Formula; Symmetry; Case; Theory; Volume [Å³/atom]; experiment
In2GaAlO6; No. 8; biaxially strained by +3% in the (001) plane; DFT-LDA; 12; -
InGa2P3; I-4m2; -; GFN1-xTB (tight binding); 23; -
SnSi5C6; No. 156; P = 5 GPa; PET-MAD-S 1.6 (machine-learned potential); 11; -
TaVC2; R-3m; -; WC; 10; -
Ga5AlAsSb5; No. 25; -; DFT-LDA; 27; -
Nb3AlC2; No. 194; [0001] axis strained uniaxially by -1.5%; MACE-MPA-0 (machine-learned potential); 14; -
Ti2CS2; No. 139; -; rVV10; 18; -
ScIn2GaO6; No. 146; -; MACE-MPA-0+D3(BJ) (machine-learned potential); 12; -
NiSb2; No. 58; biaxially strained by -0.8% in the (010) plane; PET-MAD-S 1.6 (machine-learned potential); 21; unstrained NiSb2 (Pnnm): volume 19.00 Å³/atom (diffraction)
Ba3WS6; No. 225; -; DFT (PBE); 29; -
Ge8SSe7; Pm; -2.4% biaxial strain in the (001) plane; DFT-LDA; 20; -
hcp Ag; P63/mmc; -2.4% biaxial strain in the (0001) plane; EAM (force field); 17; unstrained Ag (P63/mmc): volume 17.81 Å³/atom (diffraction)